PBE+D3 run on galaxite (manganese aluminum oxide) (remark: D3 may have made this false) finished: K_0 = 187 GPa; vs experiment: bulk modulus = 200 GPa (single crystal, Brillouin scattering)
HSE06+D3 run on CsCl-type nickel monoaluminide finished: K_0 = 191 GPa; vs experiment: bulk modulus = 158 GPa
r²SCAN+D3 run on chalcopyrite copper gallium disulfide finished: K_0 = 90 GPa; vs experiment: bulk modulus = 94 GPa (chalcopyrite)
optB86b-vdW run on CaTi2O4-type magnesium chromite finished: K_0 = 194 GPa; vs experiment: bulk modulus = 185.4 GPa (with its pressure derivative fixed at 4, by x-ray diffraction under pressure)